| Formula | Symmetry | Theory | Remark | B/G ratio | Longitudinal wave speed cL [km s⁻¹] | Sound velocity vT (shear mode) [km s⁻¹] | Average elastic wave velocity vm [km s⁻¹] | θ_Debye [K] | Amorphous limit of the lattice thermal conductivity [W m-1 K-1] | experiment |
|---|---|---|---|---|---|---|---|---|---|---|
| La2SnTe5 | Pbam | r2SCAN+rVV10 | metallic, and in good metals electrons carry most of the heat | 2.66 | 3.50 | 1.75 | 1.96 | 185 | 0.39 | - |
| Ir2Tm | Fd-3m | r2SCAN meta-GGA | metallic, and in good metals electrons carry most of the heat | 2.31 | 4.48 | 2.35 | 2.63 | 302 | 0.76 | - |
| InSi2Y5 | I4/mcm | r2SCAN meta-GGA | - | 1.45 | 4.88 | 2.93 | 3.24 | 325 | 0.68 | - |
| AsC2Ti4 | Cmcm | r2SCAN meta-GGA | metallic, and in good metals electrons carry most of the heat | 1.58 | 8.07 | 4.72 | 5.24 | 666 | 1.8 | - |
| Y3Ir | Pnma | r2SCAN meta-GGA | metallic, and in good metals electrons carry most of the heat | 3.07 | 3.58 | 1.71 | 1.92 | 190 | 0.43 | Debye temperature 197 K (cementite Fe3C-type orthorhombic, ceramic, calorimetric, low-temperature heat capacity fit) |
| Au2MgPt | I-4m2 | r2SCAN meta-GGA | metallic, and in good metals electrons carry most of the heat | 2.99 | 3.78 | 1.82 | 2.05 | 239 | 0.64 | - |
| AgBaPt | P-6m2 | r2SCAN meta-GGA | metallic, and in good metals electrons carry most of the heat | 3.14 | 3.01 | 1.42 | 1.60 | 158 | 0.36 | - |
| FePtRhTa | Pmmm | r2SCAN meta-GGA | metallic, and in good metals electrons carry most of the heat | 1.87 | 5.24 | 2.93 | 3.26 | 399 | 1.0 | - |
| CuNiSc4 | F-43m | r2SCAN meta-GGA | metallic, and in good metals electrons carry most of the heat | 3.18 | 5.10 | 2.40 | 2.70 | 301 | 0.77 | - |
| CuMn2PdSb2 | R3m | r2SCAN meta-GGA | metallic, and in good metals electrons carry most of the heat | 2.67 | 4.34 | 2.17 | 2.44 | 270 | 0.67 | - |
| Bi2GaNiO6 | R3 | r2SCAN+U | - | 2.15 | 4.86 | 2.61 | 2.91 | 376 | 1.1 | - |
| MgScZnZr | P4mm | r2SCAN meta-GGA | metallic, and in good metals electrons carry most of the heat | 1.92 | 5.14 | 2.85 | 3.17 | 345 | 0.80 | - |
| Br2GeSr3 | Immm | r2SCAN+rVV10 | - | 1.64 | 3.50 | 2.03 | 2.25 | 209 | 0.41 | - |
| CsF3Sr | Pm-3m | r2SCAN meta-GGA | - | 2.05 | 4.17 | 2.27 | 2.53 | 271 | 0.62 | - |
| 4H-SeZn | - | r2SCAN meta-GGA | - | 2.18 | 4.46 | 2.38 | 2.66 | 279 | 0.64 | SeZn (F-43m): longitudinal speed of sound 4.37 km/s, transverse speed of sound 2.46 km/s; SeZn (cubic, F-43m): Debye temperature 273 K (300 K) |
| ordered Mg0.5Zn0.5Cu2 | F-43m | r2SCAN meta-GGA | metallic, and in good metals electrons carry most of the heat | 3.15 | 4.80 | 2.27 | 2.55 | 320 | 0.92 | - |